Calculated properties

Calculations on a sheet of I₂Pb with LDA (VWN) yield a calculated Eg (direct) of 2.698 eV.
With DFT (PBEsol), we obtain for tetragonal Ba₂N₂Zn [I4/mmm, no. 139] (under biaxial strain of -3% in the (100) plane) (remark: doubtful) a smallest first-neighbour distance of barium of 2.512 angstrom.
Calculations on cubic AlCuIr [F4̄3m, no. 216] with DFT (PBEsol) yield an average volume per atom of 14.9 A^3/atom.
With SevenNet-0 (machine-learned potential), we obtain for AuGaAl [F-43m] a B0 of 83 GPa.
With DFT (PBEsol), we obtain for hexagonal CLi₆Se [P6̄m2, no. 187] (remark: doubtful) a lattice constant c of 7.383 angstrom.
With MACE-MPA-0 (machine-learned potential), we obtain for monoclinic CoRu [C2/m, no. 12] a formation energy from the elements of 0.14 eV atom⁻¹.
Calculations on BiSb [P2/c] (-0.5% biaxial strain in the (001) plane) with DFT (PBEsol) yield an average volume per atom of 32.1 A^3/atom.
Calculations on rhombohedral AlO₃Sc [R3̄c, no. 167] with DFT (PBEsol) yield a directionally averaged hole effective mass (harmonic mean) of 0.910 mₑ.
Calculations on rhombohedral ordered WSe₀.₂₅S₁.₇₅ [R3m, no. 160] (under biaxial strain of +0.5% in the (0001) plane) with DFT-LDA yield an elastic strain energy of 0.769 meV per atom and an avg. in-plane stress (+ = tension) of 1.484 GPa.
With DFT (PBEsol), we obtain for Au2CuSn3 [P-3m1] (+0.75% uniaxial strain along [0001]) a near-Fermi-level density of states (DOS, window half-width ≈ 0.4 eV) of 0.345 states/eV per atom, an elastic strain energy of 0.513 meV per atom and a tension-positive uniaxial stress of 1.022 GPa.
Calculations on Fe3CoB4 [Pm] (+2% uniaxial strain along [001]) with r2SCAN+rVV10 yield a near-Fermi-level density of states (DOS, window half-width ≈ 0.2 eV) of 0.567 states/eV per atom, a spin polarization near the Fermi level of -30.47 % and a largest atomic spin magnetic moment of 2.108 Bohr magnetons.
With LAK, we obtain for tetragonal ClLaO [P4/nmm, no. 129] (under biaxial strain of +3% in the (100) plane) an elastic strain energy of 12.82 meV per atom and an avg. in-plane stress (+ = tension) of 3.362 GPa.
Calculations on Nb3W2Mo2 [Fmm2] with DFT-LDA yield a near-Fermi-level density of states (DOS, window half-width ≈ 0.2 eV) of 0.666 states/eV per atom.
Calculations on tetragonal F₃KMn [P4/mmm, no. 123] with optB88-vdW yield a magnetization M of 0.00 μ_B/atom.
Calculations on TiTaNbN3 [I4mm] with SevenNet-l3i5 (machine-learned potential) yield an average volume per atom of 10.5 A^3/atom.
With HSE06@PBE, we obtain for cubic Cd₃Na₂Te₄ [P4̄3m, no. 215] (pressurized to 1.5 GPa) a calculated band gap of 1.80 eV.
Calculations on Al3PAs2 [I-4m2] with revPBE+D3(BJ) (remark: doubtful: it includes the strain energy of another functional's geometry) yield a formation energy from the elements of -0.40 eV atom⁻¹.
With DFT (PBE), we obtain for Ag2InGaTe4 [Ama2] a distance from Te to its farthest first-shell neighbor of 3.000 angstrom.
Calculations on orthorhombic GeO₆Pb₂Zr [Pmm2, no. 25] with SevenNet-0+D3(BJ) (machine-learned potential) yield an average volume per atom of 13.9 A^3/atom.
Calculations on orthorhombic Cd₂O₈SSe [Amm2, no. 38] with mBJ yield a directionally averaged hole effective mass (harmonic mean) of 1.957 mₑ.
Calculations on Mg3SSe2 [P3m1] (-0.5% uniaxial strain along [11-20]) with DFT (PBE) yield an average lateral strain of 0.167 %.
With HSE06@PBE, we obtain for orthorhombic BC₇Cs [Amm2, no. 38] a calculated band gap of 0.62 eV.
With r2SCAN meta-GGA, we obtain for tetragonal Br₂GeIRb [P4/mmm, no. 123] (pressurized to 2 GPa) an average volume per atom of 33.1 A^3/atom.
With DFT (PBE), we obtain for tetragonal ordered GeHf₀.₅Ti₀.₅O₃ [P4/mmm, no. 123] a calculated band gap of 1.18 eV.
Calculations on trigonal Mg₂O₃Zn [P3̄m1, no. 164] (biaxially strained by +2% in the (0001) plane, cell otherwise fixed) with PBE0@PBE yield a calculated band gap of 4.60 eV.
Calculations on orthorhombic AlCuTi₂ [Pmmm, no. 47] with DFT (PBE) yield a near-Fermi-level density of states (DOS, window half-width ≈ 0.2 eV) of 0.956 states/eV per atom and an average band velocity magnitude at EF of 3.157 10⁵ m/s.
Calculations on AlBN2 [P-3m1] with rVV10 yield a directionally averaged hole effective mass (harmonic mean) of 2.489 mₑ.
Calculations on CdCo3O4 [P3m1] with PW91 (remark: not the ground state) yield a magnetization M of 1.12 μ_B/atom.
Calculations on orthorhombic N₂WZr [Pmma, no. 51] with PET-OMat-S (machine-learned potential) (remark: without LO-TO splitting) yield a highest optical phonon frequency at Γ of 544 cm^-1.
With r2SCAN meta-GGA, we obtain for TeZn a Hill-averaged shear modulus GH of 25.91 GPa, a VRH-averaged elastic modulus E of 66.24 GPa, a C11 of 72.26 GPa, a C12 of 38.51 GPa and a C44 of 34.54 GPa. When it is measured, the shear modulus is 23.4 GPa, the Young's modulus is 61.1 GPa, the C11 is 71.3 GPa (cubic), the C12 is 40.9 GPa (cubic) and the C44 is 31.2 GPa (cubic).
With HSE06@PBE, we obtain for tetragonal I₂NaTl [P4/mmm, no. 123] a calculated Eg (direct) of 3.089 eV.
With DFT (PBE), we obtain for trigonal ordered Hg₀.₅Zn₀.₅S₀.₇₅Se₀.₂₅ [P3m1, no. 156] (under biaxial strain of +2.4% in the (112̄0) plane) an elastic strain energy of 7.541 meV per atom and an avg. in-plane stress (+ = tension) of 2.148 GPa.